First-principles data

Formula	Space group	Case	Theory	Remark	Result	measured
Au2Ag3Zn3	P4mm	-	DFT (LDA)	-	volume per atom 15.0 Å^3/atom	-
WC-type tantalum(IV) carbide	-	-	PET-OMat-S (machine-learned potential)	-	incompressibility 274 GPa	TaC (Fm-3m): bulk modulus = 330 GPa
Ge1 O8 Pb7	Cm	-1% biaxial strain in the (001) plane	rev-vdW-DF2	-	volume per atom 18.4 Å^3/atom	-
tetragonal platinous sulfide	-	+1.5% biaxial strain in the (001) plane, other dimensions held	DFT (PBE)	-	lowest q = 0 optical phonon frequency ν_opt (minus sign if imaginary) 101.8 cm⁻¹	-
Co3 Ru1 Si8	C2/m	at 6 GPa	DFT (PBEsol)	-	DOS near EF (about ±0.4 eV) 0.386 states/eV per atom	-
1T-hafnium(IV) selenide	P-3m1	-1% biaxial strain in the (0001) plane	HSE06@PBE	-	theoretical smallest direct gap 2.123 eV	unstrained HfSe2 (1T, P-3m1): smallest direct gap = 2.02 eV (reflectivity)
Ge1 In2 O7 Si1	Cm	-	DFT (LDA)	doubtful: it includes the strain energy of another functional's geometry	heat of formation -2.24 eV per atom	-
CsLiZnF4	P4/mmm	at 4 GPa	DFT (r2SCAN)	-	cell parameter a 3.964 Å; lattice constant c 6.596 Å; volumetric mass density 4.505 g/cc; average nearest-neighbour interatomic distance 2.122 Å; minimum first-shell distance around F 1.929 Å; longest center-to-vertex distance in the F coordination polyhedron 1.982 Å	-